Calculated properties

Calculations on SrTaP2O8 (C2/m) (+2% equibiaxial strain in (001), other strain components zero) with HSE06 yield a calculated bandgap of 0.00 eV.

With LDA, we obtain for Sr5Mg (P-62m) (keeping the Ca5Mg lattice) (remark: doubtful: the average over energy may be far from the value at the Fermi level itself, and can even change the other way) a mean density of states in a window of roughly ±0.2 eV centred on EF of 0.905 states/eV per atom.

Calculations on CdZn5S4Se2 (P3m1) (at 1 gigapascals) with r2SCAN yield a min. optical phonon freq. at Γ (imag. as negative) of 30.55 cm⁻¹, a mean high-frequency relative permittivity of 5.762 and a directionally averaged long-wavelength refractive index of 2.400.

Calculations on MgMoO4 (Cmcm) with PBEsol yield a shear sound speed (polycrystalline) of 3.241 km s⁻¹ and a Debye temperature from elastic wave velocities of 453.5 K.

With PBEsol, we obtain for Ba2Mg2SeS3 (Pmm2) (+2% uniaxial strain along [001]) a low-frequency dielectric constant of 14.2.

Calculations on BaPdCdGa (R3m) with r2SCAN yield a mean density of states in a window of roughly ±0.2 eV centred on EF of 0.574 states/eV per atom and an average band velocity magnitude at EF of 5.079 10⁵ m/s.

With PET-OMAD-S (machine-learned potential), we obtain for α-cristobalite gallium phosphate a V/N of 14.2 Å^3/atom. Experimentally, it has a volume of 13.89 Å³/atom (diffraction).

Calculations on K4InIBr4 (I4/m) with WC (remark: doubtful: it includes the strain energy of another functional's geometry) yield a formation energy of -1.57 eV atom⁻¹.

Calculations on D022 VNi3 (I4/mmm) (+1.5% equibiaxial strain in (001), other strain components zero) with MEAM (force field) yield an E_strain of 7.531 meV per atom and an average in-plane stress (tensile positive) of 6.439 GPa.

Calculations on Nb3Au2 (I4/mmm) (-2.4% biaxial strain in the (001) plane) with MACE-MPA-0 (machine-learned potential) (remark: without LO-TO splitting) yield a highest-frequency Γ mode without LO–TO splitting of 215 cm⁻¹.

With HSE06, we obtain for lithium thioindate (R-3m) a calculated direct gap Eg,dir of 2.847 eV. Experiment gives LiInS2 (orthorhombic, Pna21) a band gap of 3.57 eV (direct).

Calculations on cyclohexasulfur (sulfur) (at 0.5 gigapascals) with vdW-DF3-opt1 yield a min. optical phonon freq. at Γ (imag. as negative) of 114.5 cm⁻¹.